DFT results

Experiment gives NiTiSi (Pnma) a volume of 13.19 Å³/atom (diffraction).
Q: What does GGA-PBE give for half-Heusler NiTiSi (compare: structure)?
A: The equilibrium volume V0 (GGA-PBE) is 14.46 Å^3/atom and the GGA-PBE formation energy E_form is -0.767 eV per atom.